{"formula": "Fe4Ni", "sg": "R-3m", "xc": "r2SCAN", "mean atomic volume [A^3/atom]": 12}
{"formula": "Zr4C3N", "sg": "R-3m", "xc": "r2SCAN", "mean atomic volume [A^3/atom]": 13}
{"formula": "thortveitite (scandium pyrosilicate)", "xc": "HSE06", "mean atomic volume [A^3/atom]": 11, "experiment": "volume 11.47 Å³/atom (diffraction)"}
{"formula": "La3InTe6", "sg": "P21212", "xc": "r2SCAN", "mean atomic volume [A^3/atom]": 34}
{"formula": "α-lithium boronitride", "xc": "r2SCAN", "mean atomic volume [A^3/atom]": 9, "experiment": "volume 9.45 Å³/atom (diffraction)"}
{"formula": "HfNb5C6", "sg": "C2/m", "xc": "PBEsol", "mean atomic volume [A^3/atom]": 11}
{"formula": "Ti3Fe5P4", "sg": "Pm", "xc": "r2SCAN", "mean atomic volume [A^3/atom]": 12}
{"formula": "Cu4GaP10", "sg": "R3m", "xc": "r2SCAN", "mean atomic volume [A^3/atom]": 17}
{"formula": "TlBi2O6", "sg": "P42/mnm", "xc": "r2SCAN", "mean atomic volume [A^3/atom]": 15}
{"formula": "disodium peroxide", "sg": "P-62m", "xc": "r2SCAN+rVV10", "mean atomic volume [A^3/atom]": 12, "experiment": "volume 12.40 Å³/atom (diffraction)"}
{"formula": "Hf2Rh5In", "sg": "Pbam", "xc": "r2SCAN", "mean atomic volume [A^3/atom]": 16}
{"formula": "ZrWAl6", "sg": "P4/mmm", "xc": "r2SCAN", "mean atomic volume [A^3/atom]": 16}